HfMn3Zn8 in P3m1, No. 156 was studied in MACE-MPA-0 (machine-learned potential) (remark: without LO-TO splitting), where its highest-frequency Γ mode without LO–TO splitting equals 305 cm⁻¹. Within PET-OMat-S (machine-learned potential), Be2CdZnSe4 in I-42m, No. 121 (remark: without LO-TO splitting) is found to have a highest-frequency Γ mode without LO–TO splitting of 486 cm⁻¹. WZn12 in Im-3 was studied in PET-OMat-S (machine-learned potential) (remark: without LO-TO splitting), where its highest-frequency Γ mode without LO–TO splitting equals 194 cm⁻¹. YScCSe in P6_3mc, No. 186 was studied in PET-OMAD-S (machine-learned potential) (remark: without LO-TO splitting), where its highest-frequency Γ mode without LO–TO splitting equals 541 cm⁻¹. Within SevenNet-l3i5 (machine-learned potential), BaLaFe4O7 in I-4, No. 82 (remark: without LO-TO splitting) is found to have a highest-frequency Γ mode without LO–TO splitting of 509 cm⁻¹. LuInCr2O8 in P-3m1, No. 164 was studied in PBEsol (remark: without LO-TO splitting), where its highest-frequency Γ mode without LO–TO splitting equals 1015 cm⁻¹. C8H10 in Pbca (-4.5% biaxial strain in the (100) plane, other dimensions held) was studied in PET-OMat-S+D3(BJ) (machine-learned potential) (remark: without LO-TO splitting), where its highest-frequency Γ mode without LO–TO splitting equals 3361 cm⁻¹. Si7Ge5 in Cm, No. 8 was studied in PET-OMAD-S (machine-learned potential) (remark: without LO-TO splitting), where its highest-frequency Γ mode without LO–TO splitting equals 334 cm⁻¹. Au2InSn4 in R-3m, No. 166 was studied in HSE06 (remark: without LO-TO splitting), where its highest-frequency Γ mode without LO–TO splitting equals 140 cm⁻¹. Within HSE06, LaCoGaSi in Cmcm, No. 63 (remark: without LO-TO splitting) is found to have a highest-frequency Γ mode without LO–TO splitting of 311 cm⁻¹. Within LDA, ordered InSe0.5S0.5 in P-3m1, No. 164 (remark: without LO-TO splitting) is found to have a highest-frequency Γ mode without LO–TO splitting of 281 cm⁻¹. HgSnBi2 in Fm-3m, No. 225 was studied in MACE-MPA-0 (machine-learned potential) (remark: without LO-TO splitting), where its highest-frequency Γ mode without LO–TO splitting equals 67 cm⁻¹. KScTe2 in R-3m, No. 166 was studied in PET-OMat-S (machine-learned potential) (remark: without LO-TO splitting), where its highest-frequency Γ mode without LO–TO splitting equals 225 cm⁻¹. Within PBEsol+D3, COTe in R3m, No. 160 (at 2 GPa) (remark: without LO-TO splitting) is found to have a highest-frequency Γ mode without LO–TO splitting of 1922 cm⁻¹. Within WC, RuCuAl2 in P4/mmm (remark: without LO-TO splitting) is found to have a highest-frequency Γ mode without LO–TO splitting of 416 cm⁻¹. Within PBEsol, ZrRuCoGa in F-43m, No. 216 (remark: without LO-TO splitting) is found to have a highest-frequency Γ mode without LO–TO splitting of 229 cm⁻¹. Within PET-OMat-S+D3(BJ) (machine-learned potential), Al2MoO6 in P-31m, No. 162 (remark: without LO-TO splitting) is found to have a highest-frequency Γ mode without LO–TO splitting of 810 cm⁻¹. Within MACE-MPA-0 (machine-learned potential), Ta2TiO6 in Cm (remark: without LO-TO splitting) is found to have a highest-frequency Γ mode without LO–TO splitting of 670 cm⁻¹. Ni7Pd2 in P-62m was studied in EAM (force field) (remark: without LO-TO splitting), where its highest-frequency Γ mode without LO–TO splitting equals 276 cm⁻¹. ZrFe2Ge in Fm-3m, No. 225 was studied in PBEsol (remark: without LO-TO splitting), where its highest-frequency Γ mode without LO–TO splitting equals 261 cm⁻¹. YAg5 in C2/m, No. 12 was studied in PBEsol (remark: doubtful: it relaxed to a cell whose proportions differ from the given one's by over 8%; without LO-TO splitting), where its highest-frequency Γ mode without LO–TO splitting equals 180 cm⁻¹. Within MACE-MPA-0 (machine-learned potential), CoRu8 in I4/mmm, No. 139 (remark: without LO-TO splitting) is found to have a highest-frequency Γ mode without LO–TO splitting of 197 cm⁻¹. Within PBEsol, Hg2SiSe4 in I-42m (remark: without LO-TO splitting) is found to have a highest-frequency Γ mode without LO–TO splitting of 413 cm⁻¹. β-lithium phosphate in Pmn2_1, No. 31 (-3% uniaxial strain along [100], other dimensions held) was studied in PBEsol (remark: without LO-TO splitting), where its highest-frequency Γ mode without LO–TO splitting equals 1031 cm⁻¹. As measured, unstrained Li3PO4 (Pmn21) has a highest zone-centre phonon of 1093 cm⁻¹ (powder, infrared absorption). Within PET-OMat-S (machine-learned potential), Mg3ZnHf4Co6 in Pm, No. 6 (remark: without LO-TO splitting) is found to have a highest-frequency Γ mode without LO–TO splitting of 320 cm⁻¹. Within GFN1-xTB (tight binding), ordered Ge0.75Si0.25 in P2_1/m, No. 11 (remark: without LO-TO splitting) is found to have a highest-frequency Γ mode without LO–TO splitting of 424 cm⁻¹. In2CuAu3Sn3 in P3m1, No. 156 was studied in PBEsol (remark: without LO-TO splitting), where its highest-frequency Γ mode without LO–TO splitting equals 169 cm⁻¹. Within LDA, MgHf3N in Pm-3m, No. 221 (remark: without LO-TO splitting) is found to have a highest-frequency Γ mode without LO–TO splitting of 573 cm⁻¹. KLiTlP in R3m was studied in PBEsol (remark: without LO-TO splitting), where its highest-frequency Γ mode without LO–TO splitting equals 427 cm⁻¹. cubic cesium lead chloride in Pm-3m, No. 221 (-2% biaxial strain in the (001) plane) was studied in PBEsol (remark: without LO-TO splitting), where its highest-frequency Γ mode without LO–TO splitting equals 174 cm⁻¹. C14H8ClNO2 in P2_12_12_1, No. 19 (at 1.5 GPa) was studied in MACE-MPA-0+D3(BJ) (machine-learned potential) (remark: doubtful: it relaxed to a cell whose proportions differ from the given one's by over 8%; without LO-TO splitting), where its highest-frequency Γ mode without LO–TO splitting equals 3173 cm⁻¹. AuAlSe2 in R-3m, No. 166 was studied in PBEsol (remark: without LO-TO splitting), where its highest-frequency Γ mode without LO–TO splitting equals 371 cm⁻¹.